trigonal Al₄NAs₂P (#156) was studied in HISS, where its average volume per atom equals 18.6 Å³/atom. Within vdW-DF3-opt2, orthorhombic NbIrAgPt (#47) is found to have an average volume per atom of 15.8 Å³/atom. Within PET-MAD-S 1.6 (machine-learned potential), scheelite calcium tungstate is found to have an average volume per atom of 13.0 Å³/atom. Measurements on it find a volume of 13.03 Å³/atom (diffraction). rhombohedral In₄LiI₅ (#166) was studied in r2SCAN meta-GGA, where its average volume per atom equals 39.3 Å³/atom. cubic Nb₆InBi (#200) was studied in r2SCAN meta-GGA, where its average volume per atom equals 19.0 Å³/atom. Within optB88-vdW, Ti2AgCuAl2 (P-6m2) is found to have an average volume per atom of 15.7 Å³/atom. monoclinic Lu₂ScCo₃C₆ (#5) was studied in MACE-MPA-0 (machine-learned potential), where its average volume per atom equals 11.2 Å³/atom. Within r2SCAN meta-GGA, monoclinic ordered Mg₀.₅Zn₀.₅Se₀.₇₅Te₀.₂₅ (#5) is found to have an average volume per atom of 26.0 Å³/atom. Within HISS+SOC, B5PAsSb3 (Imm2) (at 1 GPa) is found to have an average volume per atom of 15.3 Å³/atom. Within DFT-LDA, orthorhombic AgNCO (#63) is found to have an average volume per atom of 14.2 Å³/atom. Within EAM (force field), orthorhombic Ta₆NiPt₃ (#38) (+0.75% biaxial strain in the (100) plane) is found to have an average volume per atom of 16.9 Å³/atom. tetragonal ordered PbS₀.₂Se₀.₆Te₀.₂ (#107) (-2.25% uniaxial strain along [001]) was studied in WC, where its average volume per atom equals 29.0 Å³/atom.